Calculated properties

Formula; Symmetry; System; lab value; Method; Formation energy [eV atom⁻¹]
TmCrTeO6; P-31c; -; -; r²SCAN+U; -2.4
tavorite LiFe(PO4)F; -; -; -; r²SCAN+U; -2.5
Sr4Co4O11; R-3m; -; -; r²SCAN+U; -2.0
TaMnSi; P-62m; spin polarization neglected; -; PBE; -0.5
V4Mn3Cu; Im-3m; no spin; -; r²SCAN; 0.0
Co2F7; P-1; -; -; r²SCAN+U; -1.8
lithium arsenide (Li3As); Fm-3m; -; Li3As (P63/mmc): formation enthalpy = -0.881 eV/atom; r²SCANh; -0.8
calcium manganite (CaMnO3); R-3; -; CaMnO3 (Pnma): formation enthalpy = -1238 kJ/mol (powder); r²SCAN+U; -2.5
K5Ni2F12; R-3m; -; -; r²SCAN+U; -2.5
Co2V3O5(OH)3; R3; -; -; r²SCAN; -1.8
KUOsO6; F-43m; -; -; r²SCAN+U; -2.2
OsOCl3; P42/mnm; -; -; r²SCAN+rVV10; -0.8
ThRuI; P-3m1; -; -; r²SCAN+rVV10; -0.8
Ta5GeC4; P-6m2; -; -; r²SCAN; -0.6
Cs2HgTe; Fm-3m; -; -; r²SCAN+rVV10; -0.9
LaVO4; P3121; -; -; r²SCAN; -3.2